Computed values

CrNiSb2 [No. 164]; DFT-r2SCAN; highest magnetic moment on any atom 3.46 μB; Js 0.00 T; absolute spin polarisation at the Fermi level 0.0 %; ferromagnetic stabilization energy relative to the lowest competing magnetic order -22 meV per magnetic atom
SmFeN2 [No. 152]; DFT-r2SCAN (remark: 4f moments left out); highest magnetic moment on any atom 2.93 μB; Js 0.00 T; ferromagnetic stabilization energy relative to the lowest competing magnetic order -706 meV per magnetic atom
Rb2Co3O2(SO4)2 [No. 12]; DFT-r2SCAN; highest magnetic moment on any atom 2.40 μB; Js 0.10 T; ferromagnetic stabilization energy relative to the lowest competing magnetic order -75.6 meV per magnetic atom
Ba2VO4 [No. 139]; DFT-r2SCAN; highest magnetic moment on any atom 0.75 μB; Js 0.00 T; ferromagnetic stabilization energy relative to the lowest competing magnetic order -66 meV per magnetic atom
Ba2MnSnO6 [R-3m]; DFT-r2SCAN; highest magnetic moment on any atom 2.50 μB; Js 0.00 T; ferromagnetic stabilization energy relative to the lowest competing magnetic order -8 meV per magnetic atom
LaNiO2(OH) [Pmc21]; r2SCAN+U; highest magnetic moment on any atom 1.64 μB; Js 0.00 T; ferromagnetic stabilization energy relative to the lowest competing magnetic order -77 meV per magnetic atom
Cu2FeGeSe4 [No. 121]; DFT-r2SCAN; highest magnetic moment on any atom 3.28 μB; Js 0.00 T; ferromagnetic stabilization energy relative to the lowest competing magnetic order -19 meV per magnetic atom
Ti5Al3N [P63/mcm]; DFT-r2SCAN; highest magnetic moment on any atom 0.43 μB; Js 0.00 T; absolute spin polarisation at the Fermi level 0.0 %; ferromagnetic stabilization energy relative to the lowest competing magnetic order -6 meV per magnetic atom
CaEuO2 [No. 166]; DFT-r2SCAN (remark: the magnetic order is undecided); highest magnetic moment on any atom 6.64 μB; Js 1.36 T; absolute spin polarisation at the Fermi level 97 %; ferromagnetic stabilization energy relative to the lowest competing magnetic order 1 meV per magnetic atom
MnHfO3 [No. 33]; r2SCAN+U; highest magnetic moment on any atom 4.20 μB; Js 0.00 T; ferromagnetic stabilization energy relative to the lowest competing magnetic order -15 meV per magnetic atom
NaNi2F8 [No. 2]; r2SCAN+rVV10 (remark: the magnetic order is undecided); highest magnetic moment on any atom 0.84 μB; Js 0.09 T; ferromagnetic stabilization energy relative to the lowest competing magnetic order 0.0 meV per magnetic atom
Rb2MnF6 [No. 164]; DFT-PBE; highest magnetic moment on any atom 2.39 μB; Js 0.00 T; ferromagnetic stabilization energy relative to the lowest competing magnetic order -1 meV per magnetic atom
Fe2Ir3Al [P-3m1]; DFT-r2SCAN; highest magnetic moment on any atom 3.45 μB; Js 0.69 T; absolute spin polarisation at the Fermi level 31 %; ferromagnetic stabilization energy relative to the lowest competing magnetic order -69 meV per magnetic atom
K5Ni2F11 [No. 99]; r2SCAN+U; highest magnetic moment on any atom 0.94 μB; Js 0.00 T; ferromagnetic stabilization energy relative to the lowest competing magnetic order -75 meV per magnetic atom
Mn2O3 [No. 9]; r2SCAN+U+rVV10; highest magnetic moment on any atom 3.45 μB; Js 1.82 T; ferromagnetic stabilization energy relative to the lowest competing magnetic order 7 meV per magnetic atom; vs experiment: Mn2O3 (Pbca): ordered moment = 3.5 μB (for Mn, 2 K, neutron powder diffraction)
Mn3Co [No. 71]; DFT-r2SCAN (remark: the magnetic order is undecided); highest magnetic moment on any atom 3.48 μB; Js 0.00 T; absolute spin polarisation at the Fermi level 0.0 %; ferromagnetic stabilization energy relative to the lowest competing magnetic order -215 meV per magnetic atom
Cs2FeF6 [No. 139]; DFT-HSE06; highest magnetic moment on any atom 3.23 μB; Js 0.25 T; ferromagnetic stabilization energy relative to the lowest competing magnetic order 0.0 meV per magnetic atom
Li2EuBe2Ge2 [R-3m]; r2SCAN+rVV10 (remark: the magnetic order is undecided); highest magnetic moment on any atom 6.75 μB; Js 0.71 T; absolute spin polarisation at the Fermi level 78 %; ferromagnetic stabilization energy relative to the lowest competing magnetic order 1 meV per magnetic atom
Cr2O5 [C2/m]; r2SCAN+U; highest magnetic moment on any atom 0.74 μB; Js 0.00 T; ferromagnetic stabilization energy relative to the lowest competing magnetic order -91.6 meV per magnetic atom
U2CoOs [No. 5]; DFT-r2SCAN; highest magnetic moment on any atom 0.84 μB; Js 0.00 T; absolute spin polarisation at the Fermi level 0.0 %
Y3Mn5O12 [No. 6]; DFT-r2SCAN; highest magnetic moment on any atom 4.09 μB; Js 0.54 T; absolute spin polarisation at the Fermi level 100 %; ferromagnetic stabilization energy relative to the lowest competing magnetic order -18 meV per magnetic atom
NiCr2GeO6 [No. 146]; r2SCAN+U; highest magnetic moment on any atom 2.50 μB; Js 0.48 T; ferromagnetic stabilization energy relative to the lowest competing magnetic order -22 meV per magnetic atom
Na3FeO4 [Pmn21]; DFT-r2SCAN; highest magnetic moment on any atom 2.10 μB; Js 0.00 T; ferromagnetic stabilization energy relative to the lowest competing magnetic order -11 meV per magnetic atom
NiMn(BO3)2 [R-3]; r2SCAN+U; highest magnetic moment on any atom 2.60 μB; Js 0.14 T; ferromagnetic stabilization energy relative to the lowest competing magnetic order -3 meV per magnetic atom